Simulation summary

According to PBEsol, rhombohedral Fe₂Co₃NiO₈ in R3̄m, No. 166 (remark: doubtful) has a mean atomic volume of 9.4 A^3/atom.
At the PET-OMAD-S (machine-learned potential) level, cubic HfTi₃N₄ in Pm3̄m, No. 221 shows a mean atomic volume of 9.9 A^3/atom.
In experiments on PbGa2O4 (Ama2), the volume is 15.07 Å³/atom (diffraction). According to SevenNet-l3i5 (machine-learned potential), orthorhombic PbGa₂O₄ in Ama2, No. 40 has a mean atomic volume of 15.8 A^3/atom.
At the PET-OMat-S (machine-learned potential) level, InGaPAs in I212121 shows a mean atomic volume of 25.0 A^3/atom.
At the PBE level, InAl4P3As2 in Cm shows a mean atomic volume of 22.9 A^3/atom.
According to PET-OMAD-S (machine-learned potential), CuPt-ordered InGaSb₂ in R3m, No. 160 has a mean atomic volume of 31.6 A^3/atom.
When SiO2 (C2221) is measured, the volume is 15.08 Å³/atom (diffraction). According to MACE-MPA-0 (machine-learned potential), orthorhombic tridymite (SiO₂) in C222₁, No. 20 has a mean atomic volume of 15.8 A^3/atom.
At the PET-OMAD-S+D3(BJ) (machine-learned potential) level, monoclinic Bi₂Sb₂SeS₃Te₂ in Pm, No. 6 shows a mean atomic volume of 26.0 A^3/atom.